Computed values

We ran r²SCAN on CaBeSbH (space group P3m1, no. 156) and found that its volume per atom is 17.3 Å³ per atom. When Cs2LiGaCl6 (space group Fm-3m, no. 225) (at 1 GPa) is calculated with SCAN+rVV10, the volume per atom is 24.4 Å³ per atom. When Sn5SSeTe3 (space group Cm, no. 8) is calculated with r²SCAN, the volume per atom is 30.3 Å³ per atom. When CsAgAlF6 (space group C2, no. 5) is calculated with r²SCAN, the volume per atom is 18.5 Å³ per atom. Experimentally, CsAgAlF6 (Pnma) has a volume of 15.37 Å³/atom (diffraction). We ran rVV10 on Pb3Zn2Te5 (space group R3m) and found that its volume per atom is 34.3 Å³ per atom. We ran MACE-MPA-0 (machine-learned potential) on HfTaTi3Ir (space group R3m, no. 160) and found that its volume per atom is 17.4 Å³ per atom. We ran rVV10 on SnBi4S7 (space group P-3m1, no. 164) (+1.2% [11-20] uniaxial strain) and found that its volume per atom is 26.7 Å³ per atom. We ran r²SCAN on MgZrN2 (space group I41/amd) and found that its volume per atom is 11.4 Å³ per atom. We ran PBEsol on NaCaLuF6 (space group P3, no. 143) and found that its volume per atom is 11.8 Å³ per atom. We ran HSE06 on ZrV2N (space group P4/nmm, no. 129) and found that its volume per atom is 12.8 Å³ per atom. When Cd2AlNO2 (space group Cmc21, no. 36) is calculated with PBEsol, the volume per atom is 13.7 Å³ per atom. When ZrIr2Pt (space group P4/mmm, no. 123) is calculated with BEEF-vdW, the volume per atom is 16.1 Å³ per atom. When SrInGaSnO6 (space group R3) is calculated with r²SCAN+D3(BJ)-ATM, the volume per atom is 12.5 Å³ per atom. When MnAg2AuS4 (space group I-42m, no. 121) (biaxially strained by +1% in the (001) plane) is calculated with HSE06, the volume per atom is 22.2 Å³ per atom. When GaAlP2 (space group P-4m2, no. 115) is calculated with TM, the volume per atom is 20.2 Å³ per atom. When Ti (space group P6/mmm) is calculated with GFN1-xTB (tight binding), the volume per atom is 18.3 Å³ per atom. Experiment gives Ti (P63/mmc) a volume of 17.66 Å³/atom (diffraction). When AgAlSe2 (space group P-4m2) (+1.5% biaxial strain in the (001) plane) is calculated with PBEsol, the volume per atom is 24.3 Å³ per atom. Experiment gives unstrained AgAlSe2 (I-42d) a volume of 23.83 Å³/atom (diffraction). When LaYC4 (space group Cmmm, no. 65) is calculated with optPBE-vdW, the volume per atom is 15.8 Å³ per atom. We ran SevenNet-l3i5 (machine-learned potential) on LuInNb2O8 (space group Cm, no. 8) and found that its volume per atom is 15.0 Å³ per atom. When Cs3RbTe2 (space group P-4m2) (+1.5% biaxial strain in the (001) plane) is calculated with r²SCAN+D3(BJ), the volume per atom is 57.6 Å³ per atom. When LaPt4Pd (space group F-43m, no. 216) is calculated with HISS, the volume per atom is 18.0 Å³ per atom. We ran r²SCAN on CdGa3 (space group P4/mmm, no. 123) (remark: doubtful) and found that its volume per atom is 19.1 Å³ per atom. We ran rigid-ion Morse (force field) on Ba3NiO4 (space group R-3c, no. 167) and found that its volume per atom is 18.9 Å³ per atom. When Sc6CoO12 (space group R-3) is calculated with r²SCAN, the volume per atom is 10.9 Å³ per atom.